1. Cs₆H₄IBr [C2/m]: r2SCAN meta-GGA enthalpy of formation -0.8 eV/atom
2. ScInAuAl [Pmmm]: r2SCAN meta-GGA wavenumber of the lowest-lying optical phonon at the Brillouin zone centre (negative if imaginary) 55.25 1/cm
3. RbLiMgSe2 [I-4m2]: TM cell volume per atom 25 Å3/atom
4. TiMoRuPt [Ama2]: SG4 cell volume per atom 15 Å3/atom
5. ReRh₂ [Cmcm]: HSE06 hybrid DFT enthalpy of formation -0.3 eV/atom
6. Cd₃Zn₃S₂Te₄ [P3m1], shear strain of +2.25% between the [1-100] and [0001] directions: HSE06 hybrid DFT calculated band gap 0.9 eV
7. Sr₂SnO₂SeS [Cm], +0.5% biaxial strain parallel to (100): TASK calculated minimum direct energy gap 3.312 eV
8. Ga3B2P5 [R3m], on the lattice of Ga3B2As5: HISS+SOC calculated band gap 1.7 eV
9. SrSnHgO₂Br₂ [Cm]: DFT (PBEsol) electron effective mass 0.71 m0
10. Ta₂Hf₂MoP₅ [P-6m2]: AM05 cell volume per atom 16 Å3/atom
11. LiCu2Si [Fm-3m], at 5 GPa: r2SCAN meta-GGA cell volume per atom 11 Å3/atom; vs lab value: LiCu2Si (Fm-3m) at ambient pressure: volume = 12.04 Å³/atom (diffraction)
12. BaLaRh₂Ge₂ [P4mm]: HSE06 hybrid DFT (remark: doubtful: it relaxed to a cell whose proportions differ from the given one's by over 8%; without LO-TO splitting) top zone-centre optical mode 249 1/cm
13. Y₃Mg₂Al [P4/mmm], lattice fixed to that of Y₃Ag₂Al: DFT (PBEsol) room-temperature resistivity 93 μΩ·cm
14. Au2CdSiTe4 [I-42m]: DFT (PBEsol) G_VRH 16.26 GPa, polycrystalline Young's modulus (Hill) 44.39 GPa, elastic constant C11 69.04 GPa, elastic constant C12 48.29 GPa, elastic constant C13 48.22 GPa, elastic constant C33 64.38 GPa
15. Cd₃Zn₃S₂Se₄ [P3m1], uniaxially strained by -1.6% along [1-100]: r2SCAN meta-GGA wavenumber of the lowest-lying optical phonon at the Brillouin zone centre (negative if imaginary) 24.02 1/cm
16. Sn₄TiS₄Se₆ [P3m1], +1.5% biaxial strain parallel to (0001): rVV10 (remark: without LO-TO splitting) top zone-centre optical mode 297 1/cm
17. LaFe₂Si₂ [I4/mmm]: HSE06 hybrid DFT cell volume per atom 16 Å3/atom
18. Mn2AlB2 MAB phase [Cmmm]: DFT (PBEsol) electronic density of states near the Fermi level (within about 0.2 eV) 0.538 states/eV per atom, spin polarization ratio near the Fermi energy 19.30 %, max. atomic spin moment ms 0.351 μB; vs lab value: ordered moment = 0.71 μB (for Mn, 1.6 K, neutron powder diffraction)
19. HfZrN₂ [R-3m]: r2SCAN meta-GGA electronic density of states near the Fermi level (within about 0.2 eV) 0.310 states/eV per atom, mean magnitude of the group velocity on the Fermi surface 8.580 10⁵ m/s, direction-averaged ωp 7.893 eV, unscreened plasma energy in the basal plane 8.237 eV, unscreened plasma frequency along c 7.157 eV, ρ0λ averaged over transport directions 7.802 10⁻¹⁶ Ω m²
20. NiS₆F₂ [C2/m]: optB88-vdW wavenumber of the lowest-lying optical phonon at the Brillouin zone centre (negative if imaginary) 60.39 1/cm
21. CaYZn₄ [Immm]: rev-vdW-DF2 cell volume per atom 21 Å3/atom
22. Na₂MgCl₄ [Cmmm]: r²SCAN+D4 static k value 5
23. krypton [Pm-3n], at 6 GPa: optPBE-vdW (remark: without LO-TO splitting) top zone-centre optical mode 181 1/cm
24. Cd₄Pd₂GaAl [P-6m2]: SevenNet-l3i5 (machine-learned potential) (remark: without LO-TO splitting) top zone-centre optical mode 296 1/cm
25. Hf2ScN [P63/mmc], +2.4% uniaxial strain along [11-20]: r2SCAN meta-GGA (remark: doubtful) d_min(Sc–first shell) 3.224 Å
26. Zn₃CdSSe₂Te [Cm]: HSE06 hybrid DFT energy relative to the composition-weighted average of Zn₄SSe₂Te and Cd₄SSe₂Te in their Cm forms 8.973 meV/atom
27. GeSn6C [P3m1]: HSE06 hybrid DFT electronic density of states near the Fermi level (within about 0.2 eV) 0.221 states/eV per atom
28. YScIn₂N₄ [R-3m], uniaxially strained by -0.8% along [0001]: r2SCAN meta-GGA ΔE vs. the undeformed cell 0.867 meV/atom, uniaxial stress (+ tensile, − compressive) -2.444 GPa
29. indium selenoiodide [C2/m]: r²SCAN+D3(BJ) wavenumber of the lowest-lying optical phonon at the Brillouin zone centre (negative if imaginary) 28.23 1/cm
30. CaLaNi₂Si₄ [Amm2]: OFR2 cell volume per atom 17 Å3/atom
31. Li2HfI6 [P-31m]: rVV10 hole conductivity effective mass (directional harmonic mean) 0.565 m0, G_VRH 9.32 GPa, polycrystalline Young's modulus (Hill) 23.58 GPa, elastic constant C11 37.41 GPa, elastic constant C12 11.74 GPa
32. Ti₄Pt [R-3m], lattice fixed to that of V₄Pt: DFT (PBEsol) wavenumber of the lowest-lying optical phonon at the Brillouin zone centre (negative if imaginary) 182.7 1/cm